Within r2SCAN+D3(BJ)-ATM, BiKLaRbSe4 [P2/m] is found to have a volume of 32.0 Å³/atom.

Within HSEsol, AlIn2Ti3 [P4/mmm] (lattice fixed to that of Sc3In2Al) is found to have a calculated electronic band gap of 0.00 eV.

CuFeN [P4/nmm] was studied in HSE, where its calculated electronic band gap equals 0.00 eV.

Within rev-vdW-DF2, Ag2CuTaTe4 [P-42m] (remark: without LO-TO splitting) is found to have a highest-frequency Γ mode without LO–TO splitting of 214 cm^-1.

Within HSE, F6GaInKNa [F-43m] (strained +3% in shear between [001] and [110]) is found to have a lowest optical-branch frequency at the BZ center (negative for an imaginary mode) of 24.26 cm^-1.

AlNaSe2 [I-42d] was studied in TASK, where its harmonic mean of the directional hole effective masses equals 0.805 m0.

Within optPBE-vdW, Hg6SSeTe4 [C2] is found to have a ΔHf of -0.08 eV/atom.

Within GGA-PBEsol, BaSbBiO6 [P312] is found to have a bulk modulus B0 of 83 GPa.

Ga3BN2P2 [P-4m2] was studied in MACE-MPA-0 (machine-learned potential), where its elastic stiffness coefficient c44 equals 66.69 GPa, its Poisson's ratio (Hill) equals 0.265, its estimated Vickers hardness (empirical correlation) equals 7.813 GPa, its polycrystalline longitudinal elastic wave velocity vl equals 5.899 km/s, its shear sound speed (polycrystalline) equals 3.335 km/s and its θD^el equals 460.1 K.

MgRhZn [Amm2] (+3% (100) biaxial strain, out-of-plane dimension fixed) was studied in r2SCAN+rVV10, where its calculated electronic band gap equals 0.00 eV.

Within EAM (force field), Al4NiPt [Cmmm] (remark: doubtful: it relaxed to a cell whose proportions differ from the given one's by over 8%) is found to have an isotropic shear modulus μ (Hill approximation) of 46.16 GPa, a Young's modulus E in the Hill approximation of 124.3 GPa, a Poisson's ratio (Hill) of 0.347, a polycrystalline longitudinal elastic wave velocity vl of 5.399 km/s, a shear sound speed (polycrystalline) of 2.614 km/s and a θD^el of 356.1 K.

Within HSE12s+SOC, PtAgZn6 [P-6m2] is found to have a calculated electronic band gap of 0.00 eV.

AlMo3Nb2 [R-3m] was studied in WC, where its density of states within about 0.2 eV of the Fermi energy equals 0.497 states/eV per atom.

Within MN15-L, As4B3In [R3m] (at 10 GPa) is found to have a density of states within about 0.2 eV of the Fermi energy of 0.181 states/eV per atom.

HfK2O6Te [Fm-3m] was studied in r²SCAN (remark: without LO-TO splitting), where its highest-frequency Γ mode without LO–TO splitting equals 849 cm^-1.

Ga2S3 [Imm2] (+0.5% (001) biaxial strain) was studied in SCAN+rVV10, where its calculated electronic band gap equals 1.90 eV. Measurements on unstrained Ga2S3 (monoclinic, Cc) find a band gap of 3.05 eV (single crystal, 300 K, thermoreflectance).